Simulation summary

## Co2Pt2Al (space group C2/m)
MACE-MPA-0 (machine-learned potential) results
lowest zone-center optical phonon frequency (negative if imaginary): 105.3 cm-1

## barium cadmium fluoride BaCdF4 (space group No. 36)
r2SCAN results
density: 5.269 g/cm^3
avg. NN distance r_NN: 2.268 Å
a-axis length: 4.391 Å
lattice parameter b: 15.93 Å
c-axis lattice parameter: 5.871 Å
Cd-site bond length averaged over the 6 nearest neighbours: 2.223 Å

## PdO2F (space group No. 20)
HISS results
theoretical E_g: 0.0 eV

## Sb2Te2Se (space group No. 11)
LDA results
remark: without LO-TO splitting
highest Γ-point phonon frequency: 175 cm-1
experimental value: Sb2Te2Se (rhombohedral tetradymite-type, R-3m): highest zone-centre phonon 168 cm⁻¹ (300 K, polarised micro-Raman)

## intermetallic Fe3Zn (space group No. 65)
HSE06 results
theoretical E_g: 0.0 eV

## chalcopyrite NaPN2 (space group No. 122)
PET-OMat-S (machine-learned potential) results
volume: 11 Å^3/atom
experimental value: volume 10.78 Å³/atom (diffraction)

## half-Heusler CuMgBi (space group F-43m), at 3 GPa
vdW-DF3-opt1 results
near-Fermi-level density of states (DOS, window half-width ≈ 0.2 eV): 0.178 states/eV per atom
average band velocity magnitude at E_F: 8.074 10⁵ m/s

## TaNbTi2C3 (space group R3m)
r2SCAN results
ΔH_f: -0.8 eV per atom

## MgCdZnTeSe2 (space group No. 6)
r2SCAN+rVV10 results
ΔH_f: -0.9 eV per atom

## Pd2Ag2Zn (space group I4/mmm)
HSE06 results
remark: without LO-TO splitting
highest Γ-point phonon frequency: 208 cm-1

## ordered In0.375Ga0.625Sb (space group No. 119)
PBEsol results
direction-averaged lattice contribution to the thermal conductivity at 300 K: 11.14 W/mK
lattice thermal conductivity perpendicular to the c axis at 300 K: 11.32 W/mK
lattice thermal conductivity parallel to c (300 K): 10.78 W/mK
κ_l,avg (300 K, no isotope scattering): 11.22 W/mK

## TiCrNiAl (space group F-43m), -2.4% uniaxial strain along [001]
HSE06 results
remark: without LO-TO splitting
highest Γ-point phonon frequency: 326 cm-1